GGA-PBE predicts that In$_5$P$_3$As$_2$ in I$\bar{4}$m2, #119 (+0.5% uniaxial strain along [100]) has a cell volume per atom of 27.7 Å^3/atom.
GGA-PBE gives Fe$_3$Co$_3$Ga$_2$C in P4mm, #99 (-1% biaxial strain in the (001) plane) a cell volume per atom of 11.2 Å^3/atom.
SevenNet-l3i5 (machine-learned potential) predicts that HfZr$_3$S$_8$ in Pmm2, #25 has a cell volume per atom of 21.2 Å^3/atom.
PET-OMAD-S (machine-learned potential) predicts that SnGe in Pmma has a cell volume per atom of 28.6 Å^3/atom.
PET-MAD-S 1.6 (machine-learned potential) gives Nb$_2$CN in R$\bar{3}$m, #166 (+1.6% uniaxial strain along [0001]) a cell volume per atom of 11.2 Å^3/atom.
MEAM (force field) gives B2 CuPd (-1% biaxial strain in the (001) plane) a cell volume per atom of 12.7 Å^3/atom. In the lab, unstrained CuPd (Pm-3m) shows a volume of 13.34 Å³/atom (diffraction).
GGA-PBEsol gives Nb$_3$ZrO$_8$ in Cmmm, #65 (+3.6% biaxial strain in the (010) plane) a cell volume per atom of 10.8 Å^3/atom.
SevenNet-0 (machine-learned potential) gives TaCoW$_2$ in F$\bar{4}$3m, #216 (+2% biaxial strain in the (001) plane) (remark: not the ground state) a cell volume per atom of 15.4 Å^3/atom.
PET-MAD-S 1.6 (machine-learned potential) predicts that Cu2NiO3 in P42/mmc (-1.2% uniaxial strain along [110]) has a cell volume per atom of 10.3 Å^3/atom.
GGA-PBEsol gives LaV$_2$BiO$_6$ in R32, #155 a cell volume per atom of 11.6 Å^3/atom.
PET-OMAD-S (machine-learned potential) gives In$_2$NSb in R3m, #160 a cell volume per atom of 23.6 Å^3/atom.
SevenNet-0 (machine-learned potential) predicts that MoWO$_6$ in P4mm, #99 (-0.8% biaxial strain in the (001) plane) has a cell volume per atom of 14.4 Å^3/atom.
GGA-PBEsol predicts that GeSi$_7$C$_8$ in P3m1, #156 (-1% uniaxial strain along [0001]) has a cell volume per atom of 10.5 Å^3/atom.
PET-MAD-S 1.6 (machine-learned potential) predicts that CdHgS$_2$ in Cm, #8 (+0.5% uniaxial strain along [100]) has a cell volume per atom of 25.8 Å^3/atom.
GGA-PBE gives Fe$_2$RhPd in P4/mmm, #123 (remark: not the ground state) a cell volume per atom of 13.6 Å^3/atom.
RPBE gives Ta2O5 in Cmmm (started as Cmmm) a cell volume per atom of 14.4 Å^3/atom. Experimentally, Ta2O5 (Pmmm) has a volume of 12.73 Å³/atom (diffraction).